Relaxed structures from a DFT study of Pt on Bi's site in Bi2Se3 (R-3m)

They can include metastable forms and reference structures, such as a clean host or a free molecule. Learned potentials proposed many of the starting structures, and made any amorphous part.

A periodic cell (Bi19PtSe30, charge -1), relaxed in HSE06:
50
Lattice="-10.3616 3.5894 0 -4.1447 -4.7858 -9.76 -6.217 -5.9823 9.76" pbc="T T T"
Bi -12.458 -2.372 -7.842
Bi -8.293 -2.371 -7.829
Se -14.523 -3.58 -6.276
Se -10.375 -3.516 -6.303
Se -6.188 -3.519 -6.306
Se -12.402 0.085 -6.332
Se -16.624 -4.773 -3.44
Se -12.419 -4.785 -3.449
Se -8.282 -4.734 -3.371
Se -6.244 -1.269 -3.378
Se -14.473 -1.216 -3.417
Se -10.271 -1.238 -3.336
Bi -18.7 -5.967 -1.865
Bi -14.536 -5.97 -1.947
Bi -10.392 -5.983 -1.902
Bi -6.204 -5.991 -1.888
Bi -12.441 -2.422 -1.854
Bi -4.133 -2.419 -1.872
Bi -8.285 -2.395 -1.826
Bi -10.308 1.223 -1.827
Se -14.486 -3.805 -0.165
Se -10.366 -10.751 -0.001
Se -16.579 -7.187 -0.016
Se -12.451 -7.194 -0.035
Se -8.272 -7.172 -0.018
Se -10.362 -3.603 0.034
Se -4.163 -0.015 0.02
Se -8.33 0.022 0.08
Se -5.924 -3.737 0.239
Se -12.701 -0.176 0.238
Pt -14.498 -1.24 1.616
Bi -10.356 -8.324 1.921
Bi -8.203 -4.75 1.941
Bi -16.534 -4.732 1.883
Bi -12.454 -4.743 1.89
Bi -10.41 -1.184 1.934
Bi -6.124 -1.221 2.074
Bi -2.176 -1.217 2.066
Se -5.844 -5.79 3.13
Se -12.797 -2.225 3.124
Se -14.505 -5.952 3.441
Se -10.342 -5.952 3.444
Se -8.293 -2.412 3.507
Se -4.138 -2.086 3.693
Se -10.43 -3.802 6.258
Se -6.249 -3.602 6.323
Se -8.256 -7.248 6.359
Se -14.576 -3.637 6.365
Bi -8.34 -4.803 7.832
Bi -12.421 -4.819 7.887

A periodic cell (Bi19PtSe30, charge -1, net moment 2 μB), relaxed in HSE06:
50
Lattice="-10.3616 3.5894 0 -4.1447 -4.7858 -9.76 -6.217 -5.9823 9.76" pbc="T T T"
Bi -12.429 -2.397 -7.833
Bi -8.287 -2.388 -7.833
Se -14.516 -3.596 -6.325
Se -10.346 -3.586 -6.317
Se -6.239 -3.587 -6.309
Se -12.424 0.025 -6.309
Se -16.589 -4.794 -3.42
Se -12.459 -4.8 -3.421
Se -8.294 -4.8 -3.424
Se -14.511 -1.209 -3.436
Se -10.314 -1.226 -3.384
Se -6.219 -1.204 -3.423
Bi -18.683 -5.99 -1.888
Bi -10.376 -5.984 -1.897
Bi -6.216 -5.983 -1.901
Bi -14.532 -5.925 -1.862
Bi -12.431 -2.397 -1.885
Bi -8.251 -2.408 -1.88
Bi -4.147 -2.393 -1.91
Bi -10.402 1.179 -1.85
Se -10.369 -10.762 0
Se -16.592 -7.187 -0.001
Se -12.432 -7.187 0
Se -8.302 -7.189 0
Se -10.357 -3.586 -0.014
Se -8.295 0 -0.003
Se -4.153 0.005 -0.003
Se -6.03 -3.692 0.132
Se -14.497 -3.446 0.077
Se -12.59 -0.095 0.111
Pt -14.511 -1.191 1.676
Bi -8.23 -4.789 1.928
Bi -16.554 -4.732 1.926
Bi -12.437 -4.737 1.914
Bi -6.193 -1.256 1.92
Bi -2.108 -1.25 1.914
Bi -10.411 -1.219 1.908
Bi -10.368 -8.36 1.952
Se -5.983 -5.85 3.205
Se -4.145 -2.636 3.211
Se -12.685 -2.25 3.168
Se -14.493 -5.949 3.443
Se -8.286 -2.41 3.45
Se -10.338 -5.955 3.461
Se -8.281 -7.189 6.33
Se -6.227 -3.591 6.325
Se -14.572 -3.621 6.36
Se -10.39 -3.546 6.352
Bi -8.31 -4.765 7.848
Bi -12.463 -4.764 7.877

A periodic cell (Bi19PtSe30, charge +3), relaxed in DD-RSH-CAM:
50
Lattice="-10.3616 3.5894 0 -4.1447 -4.7858 -9.76 -6.217 -5.9823 9.76" pbc="T T T"
Bi -8.27 -2.481 -7.79
Bi -12.364 -2.344 -7.736
Se -6.202 -3.614 -6.259
Se -14.478 -3.523 -6.257
Se -10.325 -3.62 -6.249
Se -12.382 0.067 -6.25
Se -16.603 -4.793 -3.464
Se -8.313 -4.775 -3.474
Se -14.481 -1.212 -3.498
Se -10.299 -1.22 -3.454
Se -6.222 -1.159 -3.462
Se -12.483 -4.805 -3.444
Bi -14.541 -5.971 -1.958
Bi -12.505 -2.38 -1.986
Bi -8.303 -2.4 -1.991
Bi -10.367 -6.006 -1.908
Bi -6.246 -5.984 -1.944
Bi -18.664 -5.936 -1.879
Bi -4.13 -2.37 -1.945
Bi -10.38 1.228 -1.93
Se -10.381 -10.747 -0.011
Se -8.282 -7.171 0.001
Se -12.436 -7.134 0.038
Se -4.14 -0.016 -0.027
Se -16.592 -7.133 0.07
Se -5.975 -3.681 0.103
Se -10.246 -3.627 0.133
Se -14.496 -3.288 0.119
Se -12.642 -0.107 0.121
Se -8.437 -0.039 0.141
Pt -14.501 -1.11 1.509
Bi -16.529 -4.878 1.868
Bi -12.551 -4.894 1.883
Bi -8.441 -4.683 1.865
Bi -6.17 -1.229 1.895
Bi -2.03 -1.201 1.896
Bi -10.254 -1.033 1.916
Bi -10.35 -8.368 1.965
Se -4.129 -2.743 3.101
Se -15.699 -2.3 3.353
Se -13.38 -2.349 3.384
Se -8.296 -2.342 3.433
Se -14.52 -6.054 3.465
Se -10.398 -5.912 3.45
Se -8.22 -7.136 6.265
Se -6.221 -3.583 6.308
Se -10.451 -3.549 6.308
Se -14.552 -3.652 6.385
Bi -12.384 -4.79 7.847
Bi -8.241 -4.798 7.854

A periodic cell (Bi19PtSe30, charge +1), relaxed in DD-RSH-CAM:
50
Lattice="-10.3616 3.5894 0 -4.1447 -4.7858 -9.76 -6.217 -5.9823 9.76" pbc="T T T"
Bi -12.407 -2.391 -7.783
Bi -8.283 -2.412 -7.803
Se -14.512 -3.58 -6.29
Se -10.34 -3.614 -6.271
Se -6.235 -3.608 -6.265
Se -12.408 0.041 -6.258
Se -16.601 -4.809 -3.452
Se -14.508 -1.217 -3.463
Se -12.471 -4.801 -3.435
Se -8.301 -4.797 -3.438
Se -10.309 -1.224 -3.434
Se -6.232 -1.187 -3.444
Bi -18.669 -5.96 -1.884
Bi -14.533 -6.008 -1.934
Bi -10.377 -5.992 -1.88
Bi -6.234 -5.991 -1.931
Bi -12.448 -2.412 -1.917
Bi -8.316 -2.38 -1.931
Bi -4.145 -2.381 -1.946
Bi -10.343 1.236 -1.913
Se -16.59 -7.168 0.025
Se -12.443 -7.171 0.019
Se -8.303 -7.201 0.005
Se -10.345 -3.58 0.01
Se -8.303 -0.008 0.02
Se -4.164 -0.007 -0.003
Se -0.026 -0.004 0.012
Se -5.977 -3.717 0.154
Se -14.485 -3.325 0.173
Se -12.667 -0.126 0.17
Pt -14.509 -1.193 1.598
Bi -16.544 -4.773 1.926
Bi -12.445 -4.774 1.919
Bi -8.26 -4.769 1.924
Bi -10.392 -1.191 1.918
Bi -6.22 -1.245 1.911
Bi -2.067 -1.234 1.917
Bi -10.364 -8.361 1.992
Se -4.149 -2.79 3.145
Se -12.785 -2.192 3.147
Se -5.864 -5.778 3.16
Se -14.49 -5.965 3.47
Se -10.329 -5.942 3.505
Se -8.31 -2.402 3.467
Se -8.254 -7.168 6.3
Se -14.57 -3.634 6.328
Se -6.232 -3.59 6.331
Se -10.409 -3.538 6.316
Bi -12.455 -4.793 7.897
Bi -8.283 -4.77 7.875

A periodic cell (Bi19PtSe30, net moment 1 μB), relaxed in DD-RSH-CAM:
50
Lattice="-10.3616 3.5894 0 -4.1447 -4.7858 -9.76 -6.217 -5.9823 9.76" pbc="T T T"
Bi -12.415 -2.383 -7.797
Bi -8.283 -2.402 -7.807
Se -14.524 -3.587 -6.287
Se -10.344 -3.603 -6.287
Se -6.247 -3.608 -6.272
Se -12.423 0.036 -6.271
Se -16.602 -4.8 -3.453
Se -14.52 -1.207 -3.465
Se -12.467 -4.788 -3.44
Se -8.294 -4.808 -3.445
Se -10.374 -1.196 -3.436
Se -6.214 -1.186 -3.447
Bi -18.683 -5.969 -1.884
Bi -14.528 -5.986 -1.921
Bi -10.376 -5.987 -1.889
Bi -6.23 -5.983 -1.926
Bi -12.439 -2.391 -1.921
Bi -8.264 -2.405 -1.88
Bi -4.151 -2.381 -1.944
Bi -10.368 1.207 -1.935
Se -16.596 -7.169 0.018
Se -12.441 -7.188 -0.005
Se -8.309 -7.205 -0.007
Se -10.351 -3.58 0.001
Se -6.172 -3.6 0.006
Se -8.287 0.006 -0.005
Se -4.161 0.008 -0.013
Se -0.02 0.002 0.005
Se -14.496 -3.329 0.198
Se -12.688 -0.149 0.207
Pt -14.488 -1.207 1.646
Bi -8.227 -4.774 1.912
Bi -16.523 -4.748 1.922
Bi -6.21 -1.256 1.889
Bi -2.087 -1.262 1.919
Bi -10.364 -8.376 1.976
Bi -12.411 -4.752 1.959
Bi -10.406 -1.226 1.956
Se -5.872 -5.78 3.166
Se -4.156 -2.775 3.158
Se -12.584 -2.312 3.316
Se -14.49 -5.958 3.477
Se -10.307 -5.959 3.494
Se -8.276 -2.414 3.463
Se -8.274 -7.171 6.288
Se -14.592 -3.644 6.318
Se -6.224 -3.583 6.314
Se -10.393 -3.518 6.323
Bi -12.466 -4.795 7.896
Bi -8.288 -4.756 7.868

A periodic cell (Bi19PtSe30, charge -1), relaxed in DD-RSH-CAM:
50
Lattice="-10.3616 3.5894 0 -4.1447 -4.7858 -9.76 -6.217 -5.9823 9.76" pbc="T T T"
Bi -12.456 -2.374 -7.834
Bi -8.289 -2.372 -7.822
Se -14.521 -3.582 -6.266
Se -10.371 -3.522 -6.295
Se -6.188 -3.525 -6.292
Se -12.401 0.085 -6.33
Se -12.422 -4.793 -3.459
Se -16.628 -4.777 -3.445
Se -8.286 -4.744 -3.387
Se -6.242 -1.259 -3.385
Se -14.472 -1.218 -3.427
Se -10.273 -1.237 -3.338
Bi -18.703 -5.971 -1.871
Bi -14.534 -5.971 -1.946
Bi -10.391 -5.981 -1.907
Bi -6.205 -5.988 -1.896
Bi -12.44 -2.425 -1.861
Bi -4.138 -2.419 -1.877
Bi -8.279 -2.405 -1.832
Bi -10.314 1.222 -1.836
Se -14.489 -3.785 -0.158
Se -10.371 -10.757 0.004
Se -16.58 -7.184 -0.009
Se -12.448 -7.192 -0.03
Se -8.272 -7.169 -0.015
Se -10.358 -3.603 0.033
Se -4.163 -0.016 0.02
Se -8.327 0.016 0.074
Se -5.933 -3.732 0.227
Se -12.697 -0.171 0.226
Pt -14.5 -1.223 1.62
Bi -10.359 -8.329 1.925
Bi -16.531 -4.73 1.887
Bi -12.454 -4.745 1.892
Bi -8.203 -4.749 1.944
Bi -10.41 -1.188 1.94
Bi -6.128 -1.232 2.078
Bi -2.174 -1.223 2.068
Se -5.839 -5.788 3.132
Se -12.802 -2.225 3.122
Se -14.502 -5.948 3.448
Se -10.339 -5.948 3.454
Se -8.301 -2.41 3.524
Se -4.136 -2.102 3.705
Se -10.425 -3.788 6.253
Se -6.251 -3.6 6.314
Se -8.262 -7.243 6.356
Se -14.569 -3.637 6.362
Bi -8.333 -4.799 7.832
Bi -12.425 -4.814 7.883

A periodic cell (Bi19PtSe30, charge -1, net moment 2 μB), relaxed in DD-RSH-CAM:
50
Lattice="-10.3616 3.5894 0 -4.1447 -4.7858 -9.76 -6.217 -5.9823 9.76" pbc="T T T"
Bi -12.429 -2.397 -7.827
Bi -8.287 -2.388 -7.827
Se -14.516 -3.595 -6.307
Se -10.346 -3.587 -6.3
Se -6.238 -3.588 -6.294
Se -12.424 0.025 -6.293
Se -14.511 -1.21 -3.455
Se -16.589 -4.795 -3.436
Se -12.46 -4.8 -3.437
Se -8.295 -4.8 -3.44
Se -10.317 -1.226 -3.403
Se -6.221 -1.203 -3.438
Bi -18.683 -5.99 -1.894
Bi -10.376 -5.984 -1.903
Bi -6.216 -5.983 -1.906
Bi -14.533 -5.93 -1.87
Bi -12.432 -2.396 -1.889
Bi -8.254 -2.407 -1.886
Bi -4.147 -2.394 -1.915
Bi -10.397 1.181 -1.858
Se -10.37 -10.763 0
Se -16.592 -7.185 0
Se -12.433 -7.186 0
Se -8.302 -7.189 0
Se -10.356 -3.587 -0.014
Se -8.296 -0.002 -0.003
Se -4.153 0.005 -0.002
Se -6.038 -3.687 0.124
Se -14.498 -3.454 0.072
Se -12.582 -0.09 0.104
Pt -14.509 -1.189 1.684
Bi -8.226 -4.789 1.935
Bi -16.553 -4.73 1.933
Bi -12.438 -4.735 1.92
Bi -6.192 -1.259 1.926
Bi -2.109 -1.253 1.92
Bi -10.414 -1.219 1.915
Bi -10.368 -8.36 1.958
Se -5.987 -5.853 3.227
Se -4.145 -2.629 3.234
Se -12.678 -2.255 3.194
Se -10.339 -5.953 3.477
Se -14.492 -5.948 3.46
Se -8.287 -2.409 3.467
Se -8.279 -7.19 6.314
Se -14.57 -3.621 6.341
Se -6.227 -3.592 6.308
Se -10.391 -3.549 6.332
Bi -8.31 -4.765 7.842
Bi -12.463 -4.763 7.871

A periodic cell (Bi19PtSe30, net moment 1 μB), relaxed in HSE06:
50
Lattice="-10.3616 3.5894 0 -4.1447 -4.7858 -9.76 -6.217 -5.9823 9.76" pbc="T T T"
Bi -12.418 -2.379 -7.823
Bi -8.273 -2.401 -7.826
Se -14.507 -3.586 -6.315
Se -10.337 -3.579 -6.302
Se -6.222 -3.582 -6.288
Se -12.394 0.043 -6.311
Se -16.601 -4.789 -3.44
Se -12.453 -4.799 -3.443
Se -8.286 -4.802 -3.429
Se -14.487 -1.216 -3.443
Se -10.294 -1.242 -3.399
Se -6.22 -1.214 -3.43
Bi -18.689 -5.972 -1.883
Bi -10.378 -5.992 -1.9
Bi -6.212 -5.993 -1.918
Bi -14.535 -5.946 -1.895
Bi -12.444 -2.432 -1.9
Bi -8.294 -2.4 -1.909
Bi -4.139 -2.392 -1.924
Bi -10.328 1.226 -1.893
Se -16.582 -7.175 -0.007
Se -12.422 -7.186 -0.002
Se -8.288 -7.196 -0.005
Se -10.338 -3.595 -0.007
Se -14.485 -3.548 0.01
Se -8.316 -0.006 0.012
Se -4.154 -0.004 -0.005
Se -5.951 -3.727 0.187
Se -12.677 -0.141 0.185
Pt -14.491 -1.178 1.634
Bi -12.446 -4.753 1.897
Bi -8.229 -4.756 1.924
Bi -16.517 -4.749 1.887
Bi -10.408 -1.187 1.904
Bi -6.19 -1.233 1.946
Bi -2.105 -1.22 1.938
Bi -10.354 -8.35 1.961
Se -5.86 -5.783 3.141
Se -12.768 -2.205 3.148
Se -4.135 -2.572 3.274
Se -14.476 -5.963 3.444
Se -10.324 -5.946 3.472
Se -8.296 -2.397 3.462
Se -8.269 -7.202 6.318
Se -14.574 -3.642 6.333
Se -10.41 -3.595 6.317
Se -6.237 -3.598 6.317
Bi -8.304 -4.768 7.846
Bi -12.429 -4.792 7.87
Se -6.211 -5.974 9.744

A periodic cell (Bi19PtSe30, net moment 1 μB), relaxed in DD-RSH-CAM:
50
Lattice="-10.3616 3.5894 0 -4.1447 -4.7858 -9.76 -6.217 -5.9823 9.76" pbc="T T T"
Bi -12.419 -2.379 -7.816
Bi -8.273 -2.401 -7.819
Se -14.506 -3.585 -6.298
Se -10.338 -3.578 -6.284
Se -6.22 -3.581 -6.273
Se -12.393 0.045 -6.295
Se -16.601 -4.791 -3.457
Se -12.452 -4.8 -3.459
Se -14.488 -1.216 -3.459
Se -8.287 -4.804 -3.446
Se -10.293 -1.243 -3.415
Se -6.221 -1.212 -3.447
Bi -18.687 -5.974 -1.89
Bi -14.533 -5.952 -1.904
Bi -10.376 -5.993 -1.908
Bi -6.212 -5.996 -1.923
Bi -12.442 -2.432 -1.905
Bi -8.291 -2.401 -1.914
Bi -4.14 -2.393 -1.93
Bi -10.333 1.221 -1.895
Se -16.58 -7.174 -0.006
Se -12.424 -7.185 -0.001
Se -8.288 -7.194 -0.003
Se -14.485 -3.555 0.002
Se -10.338 -3.593 -0.006
Se -8.316 -0.008 0.011
Se -4.153 -0.004 -0.004
Se -5.954 -3.725 0.187
Se -12.673 -0.136 0.181
Pt -14.49 -1.174 1.639
Bi -12.446 -4.752 1.902
Bi -8.229 -4.756 1.929
Bi -16.517 -4.748 1.892
Bi -10.408 -1.188 1.91
Bi -2.105 -1.221 1.945
Bi -10.353 -8.349 1.966
Bi -6.189 -1.233 1.955
Se -5.856 -5.778 3.152
Se -12.772 -2.201 3.162
Se -4.134 -2.568 3.296
Se -14.477 -5.96 3.46
Se -10.326 -5.943 3.489
Se -8.297 -2.396 3.479
Se -8.268 -7.202 6.302
Se -14.575 -3.642 6.32
Se -10.409 -3.601 6.297
Se -6.237 -3.601 6.302
Bi -8.305 -4.77 7.841
Bi -12.432 -4.791 7.864
Se -6.213 -5.975 9.745
